DFT results

r²SCAN+rVV10 run on cubic BaPbW2O6 in Fm-3m finished: density of states within about 0.4 eV of the Fermi level = 0.366 states/eV per atom
r²SCAN+rVV10 run on cubic Ba2MnTeO6 in Fm-3m (remark: not the ground state) finished: largest spin moment on one atom = 4.377 μB; vs measured: ordered moment = 4.34 μB (for Mn, 2.1 K, neutron powder diffraction)
HSE06 run on monoclinic RbTlCuAuI4 in C2 finished: volume = 42.7 Å³/atom
PET-MAD-S 1.6 (machine-learned potential) run on orthorhombic SrNaN in Cmcm (remark: without LO-TO splitting) finished: top optical phonon = 337 cm-1
PBEsol run on orthorhombic Pr2Zn2Al4SiGe in Amm2 finished: energy of formation = -0.44 eV/atom
LDA run on tetragonal Mg2TaIn in P4/mmm finished: theoretical band gap = 0.00 eV
PET-OMat-S (machine-learned potential) run on orthorhombic LaNi4Ge in Cmmm finished: volume = 14.8 Å³/atom
r2SCAN run on rhombohedral Cs5CuSbAs in R3m finished: lowest optical phonon at the zone centre (negative if imaginary) = 29.52 cm⁻¹
r2SCAN run on trigonal Hg4Zn4S7Se in P3m1 finished: lowest optical phonon at the zone centre (negative if imaginary) = 11.09 cm⁻¹
PET-OMAD-S (machine-learned potential) run on tetragonal TiHf2CN2 in I4mm (remark: without LO-TO splitting) finished: top optical phonon = 632 cm-1
PET-OMAD-S (machine-learned potential) run on orthorhombic Sc3SiTe2 in Immm (remark: without LO-TO splitting) finished: top optical phonon = 346 cm-1
rSCAN run on half-Heusler LiZnN finished: volume = 9.6 Å³/atom; vs measured: volume = 9.67 Å³/atom (diffraction)
PBEsol+SOC run on tetragonal LaCoP in I41md, (001) plane strained biaxially by +0.8% finished: density of states within about 0.2 eV of the Fermi level = 1.058 states/eV per atom
PBEsol run on CdHg2ZnS4 in I-42m finished: elastic constant C13 = 57.31 GPa, elastic constant C33 = 78.55 GPa, elastic constant C44 = 28.81 GPa, Poisson's ratio (Hill average) = 0.362, longitudinal speed of sound in a polycrystal = 3.820 km/s, transverse speed of sound in a polycrystal = 1.778 km/s
PET-OMAD-S (machine-learned potential) run on tetragonal RuRh2Al3 in P4/mmm finished: bulk modulus = 194 GPa
PBEsol run on trigonal Mg3HgZn4S8 in P3m1 finished: hole mass (harmonic mean over directions) = 0.542 m_e, shear modulus (Hill average) = 22.77 GPa, Young's modulus (Hill average) = 61.30 GPa, elastic constant C11 = 97.65 GPa, elastic constant C12 = 51.98 GPa
PET-OMat-S+D3(BJ) (machine-learned potential) run on tetragonal CsLiHgSe2 in I-4m2 finished: lowest optical phonon at the zone centre (negative if imaginary) = 44.13 cm⁻¹
PBEsol+D3 run on Hg4S3Te in P-4m2 finished: theoretical band gap = 0.00 eV
HSE06 run on Cd2Zn3SSe4 in R3m finished: energy of formation = -0.82 eV/atom
r2SCAN run on cubic FeNbF6 in Fm-3m, (001) plane strained biaxially by -1% (remark: doubtful: the cells may be in different spin or electronic states, so their differences needn't come from the stated change) finished: density of states within about 0.2 eV of the Fermi level = 0.551 states/eV per atom, largest spin moment on one atom = 3.677 μB, energy relative to the unstrained cell = -0.021 meV/atom, mean in-plane stress, positive in tension = -3.102 GPa
PBEsol run on trigonal Sn3BiSbSe6 in P312 finished: transverse speed of sound in a polycrystal = 1.739 km/s, elastic Debye temperature = 189.9 K
PBEsol run on orthorhombic BaSr3AsGe3 in Pmm2 finished: lowest optical phonon at the zone centre (negative if imaginary) = 39.23 cm⁻¹
HSEsol run on orthorhombic Ba2IrO3 in Immm finished: lowest optical phonon at the zone centre (negative if imaginary) = 86.11 cm⁻¹
MACE-MPA-0 (machine-learned potential) run on tetragonal MoCr7 in I4/mmm, (001) plane strained biaxially by -1% finished: lowest optical phonon at the zone centre (negative if imaginary) = 158.9 cm⁻¹